Computed values

| Compound | Symmetry | Case | Functional | Remark | Volume [Å³/atom] | measured |
|---|---|---|---|---|---|---|
| GaAgSO | P1 | ordered P1 structure with 55% unlike-atom pairs | SevenNet-0 (machine-learned potential) | doubtful: a label or description may not fit the structure that was computed | 17.7 | - |
| brookite TiO2 | Pbca | - | PBEsol | - | 10.7 | volume 10.72 Å³/atom (diffraction) |